Computed values

With PBEsol, we obtain for tetragonal GdRh2Si2 (I4/mmm) an average volume per atom of 16.1 Å³ per atom.

With B3LYP, we obtain for cubic perovskite SrGeO3 a cell parameter a of 3.835 Å.

With r2SCAN, we obtain for monoclinic Rb3Nb2AsSe11 (Cc) a ΔH_f of -0.88 eV per atom.

Calculations on RhAs3 (Im-3) with vdW-DF2 yield an orientation-averaged shear modulus G of 58.2 GPa, a Young's modulus (isotropic average) of 142 GPa, a ν (polycrystalline) of 0.217, a stiffness matrix element C11 of 166 GPa, a stiffness matrix element C12 of 41.9 GPa and a stiffness matrix element C13 of 41.9 GPa.

With PBE, we obtain for gamma′-Fe4N (Pm-3m) an average volume per atom of 10.9 Å³ per atom. In the lab, Fe4N (P-43m) shows a volume of 10.89 Å³/atom (diffraction).

With rev-vdW-DF2, we obtain for monoclinic KEuGeS4 (P2_1) (remark: without LO-TO splitting) an ω_max(Γ) of 393 cm⁻¹.

Calculations on Tl2CeP2S7 (P21/c) with vdW-DF3-opt2 yield a site-resolved spin magnetic moment of Ce of 0.95 Bohr magnetons.

Calculations on NaCl-type CsF with vdW-DF2 yield a cell parameter a of 6.127 Å. Measurements on it find a = 6.01 Å (rock-salt, 298 K).

Calculations on orthorhombic KIn(TeO3)2 (Pnma) with r2SCANh yield a calculated band-gap energy of 4.07 eV.

Calculations on orthorhombic BiMg2VO6 (Pnma) with PBEsol (remark: of the electrons alone, at long wavelengths) yield a refractive index (RI) of 2.03 and a linear birefringence of 0.151.

Calculations on beta-UO3 (P2_1) with PBE0 yield a ΔH_f of -3.25 eV per atom. In experiments on it, the formation enthalpy is -1220 kJ/mol (β).

Calculations on triclinic Na2Be4(B2O5)(BO3)2 (P1) with vdW-DF-cx yield a ΔH_f of -2.58 eV per atom.

With r2SCAN, we obtain for cubic Laves phase GdPt2 a cohesive energy E_coh of 6.26 eV per atom.

Calculations on cubic CsPbCl3 (Pm-3m) with revTPSS yield a calculated band-gap energy of 2.26 eV.

Calculations on orthorhombic CsYCdSe3 (Cmcm) with r2SCAN+D4 yield a ΔH_f of -1.60 eV per atom.

Calculations on rock-salt VN (Fm-3m) with BEEF-vdW, with its ensemble's spread yield a ΔH_f of -0.89 eV per atom. Measurements on it find a formation enthalpy of -217.2 kJ/mol (298 K).

Calculations on orthorhombic SbSeI (Pnma) with revPBE (remark: it relaxed far from the starting structure; without LO-TO splitting) yield an ω_max(Γ) of 228 cm⁻¹. In experiments on SbSeI (Pnma), the highest zone-centre phonon is 206 cm⁻¹ (film, Raman scattering).

With PET-OMATPES (a learned potential that was trained on r2SCAN), at its own relaxed structure and not DFT's, we obtain for orthorhombic PtGe an average volume per atom of 16.4 Å³ per atom. When it is measured, the volume is 16.08 Å³/atom (diffraction).

With MS2, we obtain for monoclinic Pb2NbO2(SeO3)2Cl (P2_1) a calculated band-gap energy of 2.61 eV. Experiment gives Pb2NbO2(SeO3)2Cl (monoclinic) a band gap of 3.67 eV.

Calculations on orthorhombic Ba4Ru3O10 (Cmce) with HSE06 yield an orientation-averaged shear modulus G of 49.0 GPa, a Young's modulus (isotropic average) of 128 GPa, a ν (polycrystalline) of 0.302, a stiffness matrix element C11 of 187 GPa, a stiffness matrix element C12 of 76.2 GPa and a stiffness matrix element C13 of 66.9 GPa.

Calculations on cubic SrF2 with optB86b-vdW yield a cell parameter a of 5.801 Å. In experiments on it, a = 5.78 Å.

Calculations on post-perovskite CaIrO3 with AM05 yield an orientation-averaged shear modulus G of 71.6 GPa, a Young's modulus (isotropic average) of 188 GPa, a ν (polycrystalline) of 0.315, a stiffness matrix element C11 of 382 GPa, a stiffness matrix element C12 of 97.4 GPa and a stiffness matrix element C13 of 70.7 GPa.

Calculations on rhombohedral K2Mg(CO3)2 (R-3m) with PBEsol yield a calculated minimum direct band gap of 4.08 eV.

Calculations on orthorhombic ordered GaSn0.5Ge0.5S3 (Fdd2) with B3LYP yield a calculated minimum direct band gap of 2.24 eV.

With r2SCAN, we obtain for paraelectric SbSI (Pnma) a b-axis lattice constant of 4.115 Å and a cell length c of 10.528 Å. When it is measured, a = 8.52, b = 4.1, c = 10.13 Å (diffraction, on the paper's own axes).

Calculations on spinel CdCr2Se4 with r2SCAN yield a cohesive energy E_coh of 3.44 eV per atom.

Calculations on bismutocolumbite (BiNbO4) with HSEsol yield a ΔH_f of -2.21 eV per atom.

Calculations on orthorhombic MgB4 (Pnma) with PET-MAD (a learned potential that was trained on r2SCAN), at its own relaxed structure and not DFT's yield an average volume per atom of 9.0 Å³ per atom. Experiment gives it a volume of 9.04 Å³/atom (diffraction).

With PBE0, we obtain for ferroelectric LiNbO3 a static dielectric constant of 34.3. Experiment gives it a static permittivity of 28 (single crystal, 298 K, component along modulating field).

Calculations on orthorhombic Ba3Ho2P4S16 (Pbcn) with r2SCANh (remark: 4f levels left out) yield a calculated band-gap energy of 3.40 eV.

With LAK, we obtain for monoclinic FePS3 (C2/m) an average volume per atom of 20.8 Å³ per atom. Experimentally, FePS3 (C2/m) has a volume of 19.73 Å³/atom (diffraction).

With r2SCAN0, we obtain for rock salt CrN (Fm-3m) a ΔH_f of -0.99 eV per atom. Experimentally, CrN (Fm-3m) has a formation enthalpy of -123.01 kJ/mol (298 K).